1. HoCoNiB2 (I-4m2): PBEsol (remark: 4f levels left out) calculated VBM–CBM gap 0.00 eV
2. Ti3NbN4 (R-3m): r²SCAN calculated VBM–CBM gap 0.00 eV
3. Sr2OCl2 (Ibam): HSE06 calculated VBM–CBM gap 4.97 eV
4. Ag2BeSiTe4 (I-4): DD-RSH-CAM with spin-orbit coupling calculated VBM–CBM gap 1.68 eV
5. BiTeI (F-43m): HSE06 with spin-orbit coupling calculated VBM–CBM gap 1.16 eV [experimental value: BiTeI (P3m1): optical gap = 0.45 eV (295 K, indirect edge, includes energy of participating phonon, absorption edge)]
6. LiLaZn12 (Fm-3c): r²SCAN calculated VBM–CBM gap 0.00 eV
7. ZnGe3As2 (I-4m2): HSE06 calculated VBM–CBM gap 0.00 eV
8. ordered inverse spinel MgGa2O4 (P4122): GW (G₀W₀@r2SCAN) calculated VBM–CBM gap 5.66 eV
9. GaAlO3 (Pna21): G0W0 with spin-orbit coupling calculated VBM–CBM gap 6.35 eV [experimental value: GaAlO3 (alloy, R-3c): band gap = 6.45 eV (film, XPS energy-loss onset)]
10. Al7Ta3N12 (P31m): PBEsol calculated VBM–CBM gap 1.14 eV
11. Mg2In4Se3S5 (R3m): HSE06 calculated VBM–CBM gap 2.27 eV
12. NaPbAt3 (Imm2): r2SCAN+rVV10 calculated VBM–CBM gap 1.98 eV
13. ErBiO4 (P2/c): r²SCAN (remark: 4f levels left out) calculated VBM–CBM gap 1.13 eV
14. ErCo2B2C (I4/mmm): r²SCAN (remark: 4f levels left out) calculated VBM–CBM gap 0.00 eV
15. NaNbSiO5 (Pnma): r²SCAN calculated VBM–CBM gap 3.75 eV
16. BiSbAsTe3SI (R3m): HSE06 calculated VBM–CBM gap 0.83 eV